formula & space group & system & method & remark & result & lab value \\
\hline
ordered HgS0.5Se0.5 (11-20) surface & #156 & 8.5 Å thick & DFT-r2SCAN & - & surface energy 0.16 J m⁻² & - \\
B2 AlRu & Pm-3m & - & optB88-vdW & - & N(E) within ~0.4 eV of EF 0.728 states/eV per atom & - \\
orthorhombic nickel monosilicide (100) surface & #62 & 10.3 Å thick & DFT-PBE & - & vacuum work function 4.83 eV & NiSi (Pnma): work function 4.84 eV (approximate value) \\
ordered In0.25Al0.75As & #8 & - & MACE-MPA-0 (machine-learned potential) & - & mean atomic volume 24.7 Å³ per atom & - \\
ordered TiGe0.5Si1.5 & #21 & - & DFT-PBEsol & - & N(E) within ~0.4 eV of EF 0.362 states/eV per atom & - \\
LiGe2N3 & #36 & Sb incorporated on the Ge sublattice, on 1 of 12 sublattice sites & DFT-r2SCAN & - & total magnetic moment per cell 1 μ_B; largest local spin magnetic moment μ_spin 0.237 μ_B & - \\
Sn3CuO4 & #99 & neutral O vacancy (next to 2 Cu), 32-site supercell & PBE+D3(BJ)+U & - & N(E) within ~0.4 eV of EF 0.171 states/eV per atom & - \\
CoNiSi4 (101) surface & #123 & 9.2 Å thick & DFT (LDA) & doubtful: it includes the strain energy of another functional's geometry & surface energy 1.63 J m⁻² & - \\
beta-nickel hydride (001) surface & - & 9.2 Å thick & DFT-PBEsol & - & vacuum work function 4.98 eV & - \\
CoNiAl2 & P21 & (100) surface, 13.7 Å film & PW91 & - & theoretical VBM–CBM gap 0.00 eV & - \\
Ga2TeSe & R3m & sheet, 2 layers & DFT (LDA) & doubtful & ionization potential (IP) 5.44 eV & - \\
AgAl (11-20) surface & #187 & 10.4 Å thick & DFT-PBE & - & theoretical VBM–CBM gap 0.00 eV & - \\
ordered Ta0.5Nb0.5As0.5P0.5 (100) surface & #44 & 6.7 Å thick & optB88-vdW & - & vacuum work function 5.00 eV & - \\
FeSi-type ruthenium monosilicide (001) surface & #198 & 7.0 Å thick & RPBE & doubtful: it includes the strain energy of another functional's geometry & surface energy 1.91 J m⁻² & - \\
Co2NiSi6 (11-20) surface & #164 & 5.7 Å thick & DFT-PBEsol & - & vacuum work function 4.91 eV & - \\
GeSn5N8 & Pm & - & PET-OMat-S (machine-learned potential) & - & enthalpy of formation 0.23 eV per atom & - \\
Ga3PAs2 (010) surface & #44 & 18.0 Å thick & PET-OMat-S+D3(BJ) (machine-learned potential) & - & surface energy 0.83 J m⁻² & - \\
hafnium germanate (HfGeO4) & #65 & N incorporated on the O sublattice (next to 1 Ge and 2 Hf), with 12.5% nitrogen & DFT-PBE & - & length of lattice vector a 6.587 Å; cell length b 6.699 Å; unit-cell edge length c 3.108 Å; mean dopant-site bond length (CN = 3) 2.057 Å; per-atom volume change ΔV/V0 1.486 % & - \\
PtSeTe & P3m1 & Bi substituting for Te, 1 in 9 & PET-OMat-S (machine-learned potential) & - & energy of substitution 0.09 eV & - \\
CoFe (100) surface & #65 & 6.9 Å thick & DFT-PBEsol & - & vacuum work function 4.16 eV & - \\
Sc3AlIn2N6 (100) surface & #12 & 4.7 Å thick & DFT-PBE & - & vacuum work function 3.57 eV & - \\
chalcopyrite copper aluminum diselenide & - & neutral Al-on-Cu antisite defect, 32-site supercell, all Δμ = 0 relative to the elemental phases & DFT-PBE & - & defect formation energy 2.22 eV & - \\
aluminum chloride (AlCl3) & - & Si incorporated on the Al sublattice in a sheet, on 1 of 8 sublattice sites & DFT (LDA) & doubtful: it includes the strain energy of another functional's geometry & energy of substitution 3.51 eV & - \\
Ruddlesden-Popper Ba2PbO4 & I4/mmm & (001) surface, 19.9 Å film & HSE06@PBE & doubtful: the step to a band edge, which was taken from another method's bands, may not hold here & theoretical VBM–CBM gap 2.50 eV & bulk Ba2PbO4 (tetragonal, I4/mmm): band gap 1.7 eV (powder) \\